Computed values

K2 Mo3 O10 (No. 15) by RPBE (remark: it relaxed far from the starting structure) → formation enthalpy -2.00 eV/atom
fluorite-type LaH2 (No. 225) by r²SCAN+D3 → formation enthalpy -0.76 eV/atom [experimental value: formation enthalpy -49.6 kcal/mol (dissociation pressure)]
B4 Ce1 (No. 127) by PBEsol → formation enthalpy -0.63 eV/atom
brown phase BaNd2CuO5 by r²SCAN → formation enthalpy -2.86 eV/atom
I5 La1 O16 V1 (No. 14) by PBEsol → formation enthalpy -1.02 eV/atom
Mn1 P1 Se3 (No. 148) by RPBE (remark: it relaxed far from the starting structure) → formation enthalpy -0.29 eV/atom
Ni3Ti-type ZrPd3 by r²SCANh → formation enthalpy -0.91 eV/atom [experimental value: formation enthalpy -338 kJ/mol, or -0.875 eV per atom]
H3 O4 P1 (No. 14) by HSE06 → formation enthalpy -1.60 eV/atom [experimental value: formation enthalpy -1279 kJ/mol (single crystal, 298.15 K, relative to white phosphorus)]
magnesite (MgCO3) (R-3c) by r²SCAN → formation enthalpy -2.21 eV/atom [experimental value: formation enthalpy -1095.8 kJ/mol (magnesite, 298.15 K)]
Cs1 Er1 Se3 Zn1 (No. 63) by rVV10 → formation enthalpy -1.41 eV/atom
Al1 Au2 Hf1 (No. 225) by r²SCAN → formation enthalpy -0.53 eV/atom
AlB2-type ScB2 by r²SCAN+rVV10 → formation enthalpy -0.92 eV/atom [experimental value: formation enthalpy -307 kJ/mol (AlB2 type, solution calorimetry)]